Calculated properties

* SrIn2O4 (P21/m): PBEsol E_f -1.99 eV per atom
* monoclinic SnSi2Ge2 (Cm), at 1.5 GPa: rev-vdW-DF2 (remark: doubtful: the k-points may have missed a band edge, or a crossing of bands) calculated band-gap energy 0.24 eV
* cubic NaBaYWO6 (F-43m): PBEsol E_f -2.80 eV per atom
* MgC2 (P42/mnm): PBEsol (remark: without LO-TO splitting) top zone-centre optical mode 1948 1/cm
* rhombohedral MgCd4Se3Te2 (R3m): PET-MAD-S 1.6 (machine-learned potential) isotropic shear modulus μ (Hill approximation) 15.36 GPa, E_VRH 41.15 GPa, elastic stiffness c11 66.82 GPa, elastic stiffness c12 31.75 GPa, elastic stiffness c13 28.59 GPa, elastic stiffness c33 72.94 GPa
* rhombohedral HgZn4SSe4 (R3m): PBEsol (remark: doubtful: the gap is so narrow that the bands may be inverted) average electron effective mass 0.05 m_e
* half-Heusler TiCoAs (F-43m): r2SCAN a-axis lattice constant 5.568 Å, theoretical density 6.993 g/cm^3, ⟨d_NN⟩ 2.411 Å, smallest first-neighbour distance of cobalt 2.411 Å, first-shell Co bond distance (max.) 2.411 Å
* orthorhombic boron nitride (Fmm2), +2.25% [001]/[100] shear strain: r²SCAN+rVV10 (remark: without LO-TO splitting) top zone-centre optical mode 1387 1/cm; vs experimental value: unstrained BN (hexagonal, AA' stacking, P63/mmc): highest zone-centre phonon 1366 cm⁻¹ (Raman spectroscopy)